Simulation summary

## GePdPtSi in P21/m, -0.5% (001) biaxial strain
GGA-PBE results
DOS within ~0.2 eV of EF: 0.292 states/eV per atom
energy difference ΔE with respect to the unstrained lattice: 0.529 meV/atom
average in-plane normal stress (+ tensile, − compressive): -0.955 GPa

## GeHfO8Ti2 in Pmm2
PBE+D3(BJ) results
a-axis lattice constant: 3.094 Å
lattice constant b: 3.721 Å
unit cell dimension c: 11.79 Å
theoretical density: 5.810 g/cm3
mean NN distance: 1.898 Å
shortest Hf–neighbor distance in the first coordination shell: 1.927 Å

## Co2Ni3Si10 in Immm, +2.4% uniaxial strain along [010]
MACE-MPA-0 (machine-learned potential) results
V/N: 13.3 Å^3/atom

## YbMg2Sb2 in P-3m1
PET-OMat-S (machine-learned potential) results
remark: doubtful: it relaxed to a cell whose proportions differ from the given one's by over 8%
C44: 29.00 GPa
Poisson's ratio (Voigt–Reuss–Hill average): 0.344
polycrystalline longitudinal sound velocity: 3.618 km/s
transverse wave speed cT in a polycrystalline solid: 1.764 km/s
Debye temperature from elastic wave velocities: 196.9 K

## Cu3NiPt in R3m, +2% (0001) biaxial strain
GGA-PBEsol results
V/N: 12.4 Å^3/atom

## AuCs in Pm-3m
r²SCAN results
V/N: 39.2 Å^3/atom
measured: volume = 38.60 Å³/atom (293 K, diffraction)

## O4ScTa in I-4m2
MACE-MPA-0 (machine-learned potential) results
G_Hill: 55.53 GPa
aggregate Young's modulus Y (VRH): 149.8 GPa
C11: 337.2 GPa
C12: 104.0 GPa
C13: 116.4 GPa
C33: 189.5 GPa

## ordered Zr0.5Ti0.5NbN2 in C2/m, ε_[100] = +2%, uniaxial
MACE-MPA-0 (machine-learned potential) results
energy difference ΔE with respect to the unstrained lattice: 2.687 meV/atom
longitudinal stress in uniaxial tension (+) or compression (−): 4.147 GPa

## In3SbSe6, sheet, on the lattice of Bi3SbSe6
LDA results
mean NN distance: 2.664 Å
z_max − z_min of the atomic positions: 6.477 Å
mean distance d_avg of the 6 nearest atoms from the In site: 2.822 Å

## Ge2SSe, sheet, +1.2% biaxial strain in its plane
GGA-PBE results
mean NN distance: 2.469 Å
z_max − z_min of the atomic positions: 2.487 Å
shortest S–neighbor distance in the first coordination shell: 2.398 Å
longest center-to-vertex distance in the S coordination polyhedron: 2.530 Å

## KCuBrI in R3m, at 1.5 GPa
PET-OMAD-S (machine-learned potential) results
V/N: 27.1 Å^3/atom

## InAlN2 in P3m1, +0.5% biaxial strain in the (0001) plane
r²SCAN+D3(BJ) results
electron band mass: 0.17 m_0

## rutile O2Ti in P42/mnm, ε_[001] = -2%, uniaxial
GFN1-xTB (tight binding) results
V/N: 9.2 Å^3/atom
measured: unstrained O2Ti (P42/mnm): volume = 10.41 Å³/atom (diffraction)

## Ag2Sr in Fd-3m
GGA-PBE results
formation energy: -0.22 eV/atom

## PbSb2O6-type O6Sb2Sr, +3% (0001) biaxial strain
HSE06@PBE results
calculated band gap: 3.79 eV
measured: unstrained O6Sb2Sr (P-31m): band gap = 5.0 eV (powder, optical)

## CEuOSi in P3m1
LAK results
net spin moment: 1.54 μB per atom